HISS gives AsBiMg<sub>2</sub>O<sub>6</sub> (Cmcm) a calculated widest gap near the Fermi level of 5.485 eV and a calculated gap between filled and empty levels of 5.485 eV.
HSE gives Cd<sub>5</sub>O<sub>6</sub>Zn (C2/m) a calculated widest gap near the Fermi level of 1.043 eV and a calculated gap between filled and empty levels of 1.043 eV. When Cd5O6Zn (alloy, Fm-3m) is measured, the band gap is 1.09 eV (film, ARPES).
TM gives Rb<sub>3</sub>S<sub>2</sub>Se<sub>2</sub>Ta (Fmm2) a calculated widest gap near the Fermi level of 2.459 eV and a calculated gap between filled and empty levels of 2.459 eV.
HSE gives CdNa<sub>2</sub>Sb<sub>2</sub>Yb (Pmc2<sub>1</sub>) a calculated widest gap near the Fermi level of 0.812 eV and a calculated gap between filled and empty levels of 0.812 eV.
HSE predicts that a vanadium dopant on a Hf site (next to 2 S and 4 Se) in a sheet of Hf<sub>2</sub>S<sub>7</sub>Se<sub>3</sub>Zr<sub>3</sub> (substituted fraction x = 1/4) has a calculated widest gap near the Fermi level of 0.983 eV, a calculated gap between filled and empty levels of 0.983 eV, a net spin moment of the cell of 1 μB and a largest spin moment on one atom of 1.158 μB.
GGA-PBEsol predicts that a Sr dopant on a Ba site in BBaF<sub>2</sub>GaO<sub>3</sub> (P6<sub>3</sub>/m) (substituted fraction x = 1/6) has a calculated widest gap near the Fermi level of 5.181 eV and a calculated gap between filled and empty levels of 5.181 eV.
GGA-PBEsol gives a neutral Se-on-Te antisite in Se<sub>2</sub>TeZn<sub>3</sub> (P3m1) (supercell of 24 atoms) a calculated widest gap near the Fermi level of 0.629 eV and a calculated gap between filled and empty levels of 0.629 eV.
rVV10 predicts that Cu<sub>2</sub>MoSe<sub>4</sub> (I-42m) has a calculated widest gap near the Fermi level of 0.792 eV and a calculated gap between filled and empty levels of 0.792 eV.
HSE gives a neutral Sr-on-Ra antisite in RaSr2S3 (P-3m1) (24-atom cell) a calculated widest gap near the Fermi level of 3.337 eV and a calculated gap between filled and empty levels of 3.337 eV.
GGA-PBEsol predicts that Br substituting for I in a sheet of NbO2I (12.5% Br) has a calculated widest gap near the Fermi level of 0.792 eV and a calculated gap between filled and empty levels of 0.792 eV.
r²SCAN gives Al<sub>3</sub>InN<sub>4</sub> (P2<sub>1</sub>) a calculated widest gap near the Fermi level of 2.994 eV and a calculated gap between filled and empty levels of 2.994 eV.
HSE predicts that a neutral missing Ag atom in AgHg<sub>2</sub>I<sub>5</sub> (P1) (supercell of 32 atoms) has a calculated widest gap near the Fermi level of 2.231 eV and a calculated gap between filled and empty levels of 0.000 eV.
SCAN0 predicts that Hg substituting for Tl in SrTl2O2 (R-3m) (1 in 14) (remark: doubtful) has a calculated widest gap near the Fermi level of 1.866 eV.
DD-r²SCANH predicts that a Br dopant on an I site (site 1 of 2) in CoI<sub>3</sub> (C2/m) (substituted fraction x = 1/24) has a calculated widest gap near the Fermi level of 1.619 eV and a calculated gap between filled and empty levels of 1.619 eV.
GGA-PBEsol predicts that AgCu2PS4 (Pmn21) has a calculated widest gap near the Fermi level of 1.082 eV and a calculated gap between filled and empty levels of 1.082 eV.
r²SCAN+D3(BJ)-ATM predicts that lutetium pyrogermanate (C2/m) has a calculated widest gap near the Fermi level of 4.509 eV and a calculated gap between filled and empty levels of 4.509 eV.